According to PET-OMAD-S (machine-learned potential), ScLaO$_{3}$ [P$\bar{6}$m2, no. 187] has a modulus of rigidity (Hill average) of 37.42 GPa, a VRH-averaged elastic modulus E of 102.0 GPa, an elastic modulus C$_{11}$ of 160.6 GPa, an elastic modulus C$_{12}$ of 112.0 GPa, an elastic modulus C$_{13}$ of 64.24 GPa and an elastic modulus C$_{33}$ of 347.4 GPa. According to PBEsol, Al$_{2}$PAs [P$\bar{4}$m2, no. 115] (under biaxial strain of +1% in the (001) plane) has a calculated minimum direct band gap of 1.260 eV. At the PBE level, CaCN$_{2}$ [R$\bar{3}$m, no. 166] (under biaxial strain of +0.8% in the (0001) plane) shows a m$_{h}$* (harmonic average over directions) of 0.872 mₑ, a strain energy E$_{s}$ of 0.611 meV/atom and a mean in-plane stress σ$_{∥}$ (positive = tensile) of 0.811 GPa. At the PET-OMAD-S (machine-learned potential) level, Hf$_{3}$ZrN$_{4}$ [Pm$\bar{3}$m, no. 221] shows a lowest optical phonon frequency at Γ (imaginary shown as negative) of 142.4 cm⁻¹. According to PBEsol, GaBPSb [P3m1, no. 156] has an a of 3.737 Å, a unit-cell edge length c of 6.262 Å, a ρ of 5.115 g/cm³, a ⟨d$_{NN}$⟩ of 2.146 Å, a shortest B nearest-neighbour distance of 1.981 Å and a d$_{max}$ from B to its first coordination shell of 1.981 Å. According to r²SCAN, Ti$_{3}$SiCN$_{3}$ [P4mm, no. 99] has a density of states N(E) averaged over approximately E$_{F}$ ± 0.2 eV of 0.285 states/eV per atom. At the PBEsol level, Heusler TiCu2In [Fm-3m] (remark: without LO-TO splitting) shows a top zone-centre optical mode of 221 cm⁻¹. At the PBE level, TaSi [Pm$\bar{3}$m, no. 221] (remark: doubtful) shows an average v$_{F}$ of 4.804 10⁵ m/s. According to PBEsol, hexagonal diamond Si (applied [1$\bar{1}$00]–[11$\bar{2}$0] shear of +0.75%) has a strain energy E$_{s}$ of 0.229 meV/atom and a tangential stress of 0.494 GPa. According to PBEsol, W$_{7}$Ta [Im$\bar{3}$m, no. 229] has a bulk modulus B$_{0}$ of 310 GPa. According to LDA, CdPbSe$_{2}$ [R$\bar{3}$m, no. 166] (remark: without LO-TO splitting) has a top zone-centre optical mode of 156 cm⁻¹. Experiment gives Pd2Si (P-62m) a band gap of 0 eV (a metal, no gap). At the LDA level, Pd2Si [P-62m] shows a calculated band-gap energy of 0.00 eV. In the lab, unstrained InAgO2 (3-layer polytype, R-3m) shows a = 3.277, c = 18.887 Å (powder XRD). At the PBEsol level, delafossite InAgO$_{2}$ (under biaxial strain of +1.5% in the (0001) plane) shows an a of 3.324 Å, a unit-cell edge length c of 18.67 Å, a ρ of 7.101 g/cm³, a ⟨d$_{NN}$⟩ of 2.095 Å, a shortest O nearest-neighbour distance of 2.064 Å and a d$_{max}$ from O to its first coordination shell of 2.187 Å. According to PBEsol, 3R-CaGe$_{2}$ [R$\bar{3}$m, no. 166] has a formation energy per atom of -0.52 eV atom⁻¹. According to PBEsol, ScSe [Fm$\bar{3}$m, no. 225] (in the unit cell of YSe) has a density of states N(E) averaged over approximately E$_{F}$ ± 0.2 eV of 0.757 states/eV per atom and an average v$_{F}$ of 5.555 10⁵ m/s. According to PBEsol, hcp Ag (remark: doubtful) has an average v$_{F}$ of 12.89 10⁵ m/s.